Computed values

Q: What does HISS give for ZrGeTe4 (Cmc2_1, no. 36) (at the r2SCAN+rVV10 geometry)?
A: The calculated smallest valence-to-conduction band separation at the same k-point is 1.06 eV.

Experimentally, AlN (P63mc) has a band gap of 6.28 eV (wurtzite, 300 K).
Task: estimate the LAK result for AlN (r²SCAN-relaxed geometry).
Answer: calculated smallest valence-to-conduction band separation at the same k-point 5.39 eV

Q: What does B3LYP give for orthorhombic CaZrO3?
A: The calculated smallest valence-to-conduction band separation at the same k-point is 5.93 eV.

Q: What does G0W0 from r2SCAN give for IrSe2 (Pnma, no. 62) (r²SCAN-relaxed geometry)?
A: The calculated smallest valence-to-conduction band separation at the same k-point is 0.90 eV.

Q: What does HSE06 give for kyawthuite (BiSbO4) (C2/c, no. 15)?
A: The calculated smallest valence-to-conduction band separation at the same k-point is 4.39 eV.

Experimentally, BiSeI (Pnma) has a smallest direct gap of 1.39 eV (film, room-temperature photoluminescence peak).
Q: What does DD-RSH-CAM with spin-orbit coupling give for BiSeI (Pnma, no. 62) (at the r2SCAN+rVV10 geometry)?
A: The calculated smallest valence-to-conduction band separation at the same k-point is 1.63 eV.

When KBiSe2 (alloy, Fm-3m) is measured, the band gap is 0.84 eV (diffuse reflectance).
Q: What does r2SCAN0 give for α-NaFeO2-type KBiSe2 (at the r2SCAN+rVV10 geometry)?
A: The calculated smallest valence-to-conduction band separation at the same k-point is 2.91 eV.

Q: What does G0W0 from r2SCAN give for ZnAl2O4 spinel (Fd-3m, no. 227) (r²SCAN-relaxed geometry)?
A: The calculated smallest valence-to-conduction band separation at the same k-point is 7.23 eV.